Simulation summary

With PET-OMat-S (machine-learned potential), we obtain for ZnS (P3m1) a formation energy of -0.82 eV/atom. Experiment gives ZnS (F-43m) a formation enthalpy of -205.98 kJ/mol (298 K, more stable of two crystalline forms). With rigid-ion Morse (force field), we obtain for layered perovskite Sr₂TiO₄ (remark: without LO-TO splitting) a highest zone-center phonon of 691 cm-1. Measurements on it find a highest zone-centre phonon of 578 cm⁻¹ (powder, Raman). Calculations on a nanosheet of Sb₂Te₃ with LAK yield an ionization potential of 5.13 eV. With r²SCAN, we obtain for Nb3W3Al2 (Pmm2) a formation energy of -0.16 eV/atom. Calculations on hexagonal Ti₆AlSiC₄ (P6̄m2, no. 187) with r²SCAN+rVV10 yield a density of states within about 0.4 eV of the Fermi level of 0.296 states/eV per atom. With GGA-PBE, we obtain for InGaPSb (Pmm2) a volume of 28.1 Å³/atom. Calculations on trigonal MgNi₂O₃ (P3̄m1, no. 164) (-2% (0001) biaxial strain) with GGA-PBEsol yield a lattice constant a of 2.912 Å, a lattice constant c of 7.251 Å, a density of 5.917 g/cm³, a mean distance to the nearest neighbour of 2.068 Å, a shortest distance from Mg to its first shell of neighbours of 2.063 Å and a longest distance from Mg to its first shell of neighbours of 2.063 Å. With PBEsol+U, we obtain for BaPbHf2O6 (Pmm2) a calculated band gap of 3.53 eV. With GGA-PBEsol, we obtain for monoclinic LiPSe₂ (Cc, no. 9) (+1.6% (100) biaxial strain) a hole mass (harmonic mean over directions) of 0.441 m_e, an energy relative to the unstrained cell of 2.390 meV/atom and a mean in-plane stress, positive in tension of 1.097 GPa. With GGA-PBE, we obtain for tetragonal HfNbC₂ (P4/mmm, no. 123) a bulk modulus of 270 GPa. With GFN1-xTB (tight binding), we obtain for rhombohedral SnSi₄C₅ (R3m, no. 160) a volume of 11.7 Å³/atom. With mBJ, we obtain for K2S (Pnma) an electron effective mass of 0.46 m_e. Calculations on α-MnTe (P63/mmc) (on the lattice of CrTe) with DFT-LDA yield a magnetic moment of 2.02 μB/atom. Calculations on cubic Si₅Ge₃ (P4̄3m, no. 215) with PET-MAD-S 1.6 (machine-learned potential) yield a volume of 21.1 Å³/atom. With GGA-PBEsol, we obtain for monoclinic MgZn₆O₇ (C2/m, no. 12) a lowest optical phonon at the zone centre (negative if imaginary) of 117.3 cm⁻¹. With DFT-LDA, we obtain for a sheet of MnP2GeSe6 an ionization potential of 5.13 eV.